{"compound": "NbPt2", "space_group": "Immm", "method": "PBEsol+DMFT", "maximum dynamically screened moment of a d shell in the paramagnetic state [μB]": 0.085, "largest equal-time local magnetic moment of any d shell [μB]": 1.721, "m*/m_band": 1.061}
{"compound": "AlSiP", "space_group": "P3m1", "system": "ε_biax = -4.5% in the (0001) plane, all other strains zero", "method": "DFT-HSE06", "calculated minimum direct energy gap [eV]": 2.844}
{"compound": "Hf2PbCaO6", "space_group": "Imm2", "method": "SevenNet-0+D3(BJ) (machine-learned potential)", "formation enthalpy [eV per atom]": -3.09}
{"compound": "NiCoW2", "space_group": "Pmm2", "system": "fixed W2RuNi cell", "method": "DFT-r2SCAN", "mean density of states in a window of roughly ±0.2 eV centred on EF [states/eV per atom]": 0.731, "Fermi-surface average of vF [10⁵ m/s]": 3.675}
{"compound": "TaHfSi", "space_group": "P4/nmm", "method": "DFT-HSE06", "V/N [A^3/atom]": 17.8}
{"compound": "Al3InNSb3", "space_group": "R3m", "method": "DFT (LDA)", "mean density of states in a window of roughly ±0.2 eV centred on EF [states/eV per atom]": 0.119}
{"compound": "Be2LiKAs2", "space_group": "P-3m1", "method": "PET-MAD-S 1.6 (machine-learned potential)", "bulk elastic modulus [GPa]": 49}
{"compound": "Li2AuAs", "space_group": "P63/mmc", "method": "HSEsol", "V/N [A^3/atom]": 16.4}
{"compound": "NbLiO3", "space_group": "P4mm", "method": "DFT-r2SCAN", "strong-absorption onset (α = 10 μm⁻¹) [eV]": 4.195, "reflectance at 589 nm [%]": 14.12, "n at 589 nm": 2.204, "imaginary part of the refractive index at 589 nm": 0.000, "n at 193 nm": 1.458, "imaginary part of the refractive index at 193 nm": 1.689, "experiment": "NbLiO3 (trigonal, R3c): refractive index = 2.286 (at 633 nm)"}
{"compound": "Ag8Mn", "space_group": "I4/mmm", "method": "DFT-PBEsol", "remark": "not the ground state; without LO-TO splitting", "highest phonon wavenumber at q = 0 (without LO–TO splitting) [cm^-1]": 175}
{"compound": "AlTiMg2", "space_group": "P4/mmm", "method": "WC", "mean density of states in a window of roughly ±0.2 eV centred on EF [states/eV per atom]": 0.594, "Fermi-surface average of vF [10⁵ m/s]": 3.708}
{"compound": "wolframite-type MoNiO4", "space_group": "P2/c", "system": "biaxially strained by +2% in the (010) plane", "method": "DFT-HSE06", "remark": "not the ground state", "largest atomic spin magnetic moment [μB]": 1.755, "strain energy per atom [meV atom⁻¹]": 7.329, "average in-plane stress (tensile positive) [GPa]": 5.407, "experiment": "unstrained MoNiO4 (C2/m): ordered moment = 1.62 μB (for Ni, 1.5 K, neutron powder diffraction)"}